Calculated properties

We ran GGA-PBEsol on Au5Ga3 (P4/mmm) and found that its electronic DOS in a window of about ±0.2 eV centered on the Fermi energy is 0.301 states/eV per atom.
As measured, CoGa (Pm-3m) has a volume of 11.92 Å³/atom (diffraction). We ran OFR2 on B2 CoGa (Pm-3m) and found that its cell volume per atom is 11.3 Å^3/atom.